{"compound": "rhombohedral magnesium metastannate", "space_group": "R3c, #161", "system": "(11-20) surface plane, t_film = 7.9 Å", "method": "LDA", "computed lowest direct bandgap [eV]": 1.144}
{"compound": "monoclinic Ba2Bi2S5", "space_group": "C2/m, #12", "system": "(1 0 0) surface plane, t_film = 11.8 Å", "method": "HISS+SOC", "computed lowest direct bandgap [eV]": 1.206}
{"compound": "cubic francium astatide", "space_group": "Pm-3m, #221", "system": "(1 1 0) surface plane, t_film = 16.5 Å", "method": "TASK", "remark": "doubtful: the result may have an error that comes from the set-up or the analysis", "computed lowest direct bandgap [eV]": 4.757}
{"compound": "Ti2FePtSb2", "space_group": "I-42d", "system": "(110) surface, 8.5 Å film", "method": "HSE06", "computed lowest direct bandgap [eV]": 0.764}
{"compound": "monoclinic Ge2Si3", "space_group": "C2/c, #15", "system": "(1 1 0) surface plane, film thickness: 9.4 Å, termination: H", "method": "LDA", "computed lowest direct bandgap [eV]": 1.954}
{"compound": "Cd4SSe2Te", "space_group": "I-42m", "system": "(100) surface, 6.1 Å film", "method": "r2SCAN", "computed lowest direct bandgap [eV]": 2.547}
{"compound": "orthorhombic NaCdAs", "space_group": "Pnma, #62", "system": "(0 0 1) surface plane, t_film = 8.0 Å", "method": "HSE06", "computed lowest direct bandgap [eV]": 0.661}
{"compound": "lapieite (CuNiSbS3)", "method": "LDA", "computed lowest direct bandgap [eV]": 0.383}
{"compound": "trigonal ScTeI", "space_group": "P3m1, #156", "system": "2D sheet, number of layers: 1", "method": "HSE06+D3(BJ)", "computed lowest direct bandgap [eV]": 2.778}
{"compound": "monoclinic AgInSeTe", "space_group": "Cc, #9", "system": "(0 1 0) surface plane, t_film = 4.4 Å", "method": "PBEsol", "computed lowest direct bandgap [eV]": 1.712}
{"compound": "FrPbCO3F", "space_group": "P-6m2", "system": "(11-20) surface, 8.1 Å film", "method": "r2SCAN+rVV10", "remark": "doubtful: the cells may differ in a second way, such as a distortion that only some of them made, so their differences needn't come from the stated change", "computed lowest direct bandgap [eV]": 3.904}
{"compound": "Ba2CdTeO6", "space_group": "Fm-3m", "system": "(110) surface, 5.9 Å film", "method": "r2SCAN", "computed lowest direct bandgap [eV]": 1.455, "lab value": "bulk Ba2CdTeO6 (I4/m): band gap 3.3 eV (powder, diffuse reflectance)"}
{"compound": "orthorhombic molybdenum dichloride dioxide", "space_group": "Pmc21, #26", "system": "2D sheet, number of layers: 1", "method": "HSE06", "computed lowest direct bandgap [eV]": 3.375}
{"compound": "trigonal KLi2AcBi2", "space_group": "P-3m1, #164", "system": "(11-20) surface plane, t_film = 7.3 Å", "method": "HSE06", "computed lowest direct bandgap [eV]": 0.955}
{"compound": "MgCd4O5", "space_group": "I4/m", "system": "(001) surface, 4.6 Å film", "method": "r2SCAN", "computed lowest direct bandgap [eV]": 1.459}
{"compound": "InGaAs2", "system": "(110) film, about 8 Å thick, with P for the outermost As", "method": "HISS+SOC", "computed lowest direct bandgap [eV]": 2.085}
{"compound": "monoclinic OsRuP4", "space_group": "P2/m, #10", "method": "r2SCAN+rVV10", "computed lowest direct bandgap [eV]": 1.199}
{"compound": "WMoS3Se", "space_group": "Pmc21", "method": "optB88-vdW", "computed lowest direct bandgap [eV]": 1.535}
{"compound": "monoclinic LuYO4", "space_group": "Cm, #8", "system": "(0 1 0) surface plane, t_film = 7.3 Å", "method": "r2SCAN+D3(BJ)-ATM", "computed lowest direct bandgap [eV]": 3.244}
{"compound": "rhombohedral Sr2TeBr2", "space_group": "R-3m, #166", "system": "2D sheet, layer count 3", "method": "HSEsol+SOC", "remark": "doubtful: the result may owe much to the strain of another method's geometry", "computed lowest direct bandgap [eV]": 3.706}
{"compound": "monoclinic TlNbOF4", "space_group": "C2, #5", "system": "(1 0 0) surface plane, t_film = 13.9 Å", "method": "HISS", "computed lowest direct bandgap [eV]": 5.553}
{"compound": "monoclinic hafnium oxide", "space_group": "P21/c, #14", "system": "(1 0 0) surface plane, t_film = 15.1 Å", "method": "PBEsol", "computed lowest direct bandgap [eV]": 3.643, "lab value": "bulk HfO2 (monoclinic, P21/c): smallest direct gap 5.61 eV (powder, 300 K, diffuse reflectance)"}
{"compound": "rhombohedral Ga2SnI6", "space_group": "R3, #146", "system": "2D sheet, layer count 4", "method": "LDA", "computed lowest direct bandgap [eV]": 1.868}
{"compound": "triclinic LiC2HO2", "space_group": "P-1, #2", "system": "(0 1 0) surface plane, t_film = 14.1 Å", "method": "HSE06", "computed lowest direct bandgap [eV]": 4.799}
{"compound": "AgGaOS", "space_group": "P21/c", "system": "(001) surface, 14.6 Å film", "method": "HSE06", "computed lowest direct bandgap [eV]": 2.648}
{"compound": "GaAl4P2As3", "space_group": "R3m", "system": "(11-20) surface, 5.9 Å film", "method": "LDA", "computed lowest direct bandgap [eV]": 0.380}
{"compound": "trigonal YSiTe3", "space_group": "P-31m, #162", "method": "rVV10", "computed lowest direct bandgap [eV]": 0.932}
{"compound": "orthorhombic CsRb2MgBr5", "space_group": "Immm, #71", "system": "(1 0 0) surface plane, t_film = 7.9 Å", "method": "HSE06", "computed lowest direct bandgap [eV]": 4.022}
{"compound": "ZrTiO4", "space_group": "P-421m", "method": "HSE12", "computed lowest direct bandgap [eV]": 4.537, "lab value": "ZrTiO4 (alloy, Pbcn): band gap 3.65 eV (diffuse reflectance at room temperature)"}
{"compound": "rhombohedral zinc telluride", "space_group": "R-3m, #166", "system": "2D sheet, layer count 3", "method": "LDA", "computed lowest direct bandgap [eV]": 1.105, "lab value": "bulk ZnTe (sphalerite, F-43m): band gap 2.25 eV (at Γ)"}
{"compound": "Hf4ZrSe10", "space_group": "C2/m", "system": "sheet, 2 layers", "method": "HISS", "computed lowest direct bandgap [eV]": 2.038}
{"compound": "Li2SrAsH", "space_group": "Cmcm", "system": "(100) surface, 4.2 Å film", "method": "r2SCAN", "computed lowest direct bandgap [eV]": 1.822}